compound & space group & case & theory & result & experiment \\
\hline
Ba$_2$AlNbO$_6$ (barium aluminum niobate) & No. 164 & - & r²SCAN & volume 13.1 Å³ per atom & - \\
InSnSbO$_6$ & No. 149 & - & a calculation of effective masses (r2SCAN on HSE06's structure, without spin-orbit coupling) & hole mass in the lightest direction 1.57 mₑ; hole mass in the heaviest direction 21.78 mₑ; holes' distance to the next band at their edge 0.21 eV; least vertical distance from the electrons' band to the next, near its edge, in r2SCAN 5.00 eV; holes' least distance to the next band, among the states near their edge 0.00 eV & - \\
GeTe (germanium(II) telluride) & No. 166 & NSP calculation & r2SCAN+rVV10 & density 5.84 g/cm³; cohesive energy 3.35 eV/atom; states at Fermi level 0.034 per eV per atom & GeTe (R3m): density 6.14 g/cm³, cohesive energy 589 kJ/mol (heats of formation) \\
scheelite-type sodium metaperiodate & - & - & rev-vdW-DF2 & volume 14.1 Å³ per atom & volume 14.18 Å³/atom (diffraction) \\
Pr$_2$MgGe$_2$ & No. 127 & - & r²SCAN & energy of formation -0.85 eV per atom & - \\
1T-SnSeS & - & - & HSE06 & calculated least direct gap 2.19 eV & - \\
CsRb2AlF6 & P21/m & - & r²SCAN & highest vibration at Γ, without the longitudinal shift 592 cm⁻¹; frequency of the strongest infrared line 569 cm⁻¹; share of the strongest infrared line in the strength of all 23 %; strength of the strongest infrared line 508 km/mol per formula unit; strength per volume of all the infrared lines 12.30 km/mol per Å³ & - \\
Ba$_4$PtGa$_2$ & No. 164 & - & r²SCAN & density 4.96 g/cm³; energy above competing phases 7 meV/atom; cohesive energy 3.37 eV/atom; states at Fermi level 0.35 per eV per atom & - \\
Ba$_2$SrNbO$_5$(OH) & No. 4 & - & HSE06 & calculated least direct gap 5.04 eV & - \\
AgPO$_3$ (silver(I) metaphosphate) & No. 19 & - & r2SCAN+rVV10 & energy of formation -1.69 eV per atom & - \\
KNaSn$_2$Br$_6$ & No. 146 & - & at 0 K, r2SCAN+rVV10 & largest clamped Pockels coefficient r 78.93 pm/V; largest clamped n³r 665.5 pm/V; clamped n³r over the permittivity along the field in the best direction 28.36 pm/V & - \\
SrCo$_4$Si$_2$P$_{10}$ & No. 58 & - & HSE06 & calculated least direct gap 0.16 eV & - \\
MgMoO$_4$ (magnesium molybdate) & No. 63 & - & HSE06 & calculated least direct gap 5.47 eV & MgMoO4 (C2/m): optical gap 4.97 eV (the energy at which the edge's Urbach tails converge, from 100 to 500 K, by optical absorption, on a single crystal) \\
HfZrZnN & No. 63 & - & phonons alone in PBEsol, at 300 K & mean free path of electrons at 300 K 4.0 nm & - \\
AgCd$_2$NbF$_6$ & No. 162 & - & r2SCAN, from the optical spectrum & plasma energy of the free electrons 4.74 eV & - \\
Ca$_4$Rh$_7$P$_6$ & No. 229 & - & a learned potential, quasi-harmonic to first order, on a structure that the potential relaxed and DFT didn't & thermal expansion along c at 300 K by a learned potential 11.4 10⁻⁶/K & - \\
IrPS & Pmn21 & - & HSE06 & calculated least direct gap 2.92 eV & - \\
SrCaTl6 & P4/mmm & - & r²SCAN & energy of formation -0.29 eV per atom & - \\
Ti$_3$InB$_4$ & No. 166 & - & r²SCAN & volume 11.2 Å³ per atom & - \\
ZnThN$_2$ & No. 166 & - & HSE06 & calculated band gap 3.07 eV & - \\
K2MgTa2O7 & R-3m & - & a calculation of effective masses (r2SCAN on HSE06's structure, without spin-orbit coupling) & hole mass in the lightest direction 2.17 mₑ; holes' distance to the next band at their edge 0.30 eV; electrons' least distance to the next band, among the states near their edge 1.43 eV; holes' least distance to the next band, among the states near their edge 0.13 eV & - \\
CsN3 & R-3m & - & r²SCAN & density 3.42 g/cm³; cohesive energy 3.93 eV/atom & CsN3 (I4/mcm): density 3.5 g/cm³ (approximate) \\
Ba$_2$CdPtO$_4$ & No. 123 & - & r²SCAN & shear modulus 51 GPa; Young's modulus 132 GPa & - \\
K$_4$Au$_2$O & No. 139 & - & r2SCAN+rVV10 & density 4.36 g/cm³; energy above competing phases 53 meV/atom; cohesive energy 2.64 eV/atom & - \\
GaTeCl & Pca21 & - & r2SCAN+D4 & energy of formation -0.85 eV per atom & - \\
CaInAlS$_4$ & No. 82 & - & r²SCAN & bulk modulus 29 GPa & - \\
CuGeSe$_2$Br & No. 11 & - & r2SCAN+D4 & net moment 0.00 μB per atom & - \\
RbSeO2F & Ama2 & - & r²SCAN & energy of formation -1.65 eV per atom & - \\
PbHgBr$_3$ & No. 12 & - & optB86b-vdW & density 6.26 g/cm³; energy above competing phases 80 meV/atom & - \\
YCuIn & No. 189 & - & PBEsol & resistivity at 300 K 26.1 μΩ cm & - \\
CdIBr & No. 186 & - & r2SCAN+rVV10 & energy of formation -0.86 eV per atom & - \\
Hg$_3$Cd$_3$Sb$_4$Se$_{12}$ & No. 146 & - & r²SCAN & calculated least direct gap 2.32 eV & - \\